Simulation summary

Calculations on Ag₂InF₅ (space group Cmcm) ((010) plane strained biaxially by +1%) with evGW0@r²SCAN yield a theoretical bandgap of 4.36 eV.

Calculations on Cu₂MgSnSTe₃ (space group Cm) with HSE06 yield a theoretical bandgap of 0.96 eV.

Calculations on Ca₂Ni₆GaC (space group R3̄m) with PBEsol yield a theoretical bandgap of 0.00 eV.

With HSE06+D3(BJ), we obtain for TaO₂ (space group P3̄m1) a theoretical bandgap of 0.00 eV. As measured, TaO2 (P42/mnm) has a band gap of 0.3 eV (film, spectroscopic ellipsometry).

Calculations on CdBe₄SSe₄ (space group R3m) with rMGGAC yield a theoretical bandgap of 2.15 eV.

Calculations on CH₇N₇O₄ (space group Pc) (-3% (001) biaxial strain, out-of-plane dimension fixed) with HISS yield a theoretical bandgap of 4.04 eV.

With HSE06, we obtain for PbBi2Te2Se2 (space group P2/m) a theoretical bandgap of 0.80 eV.

Calculations on Nb₃TeI₇ (space group P3m1) with TASK yield a theoretical bandgap of 0.88 eV.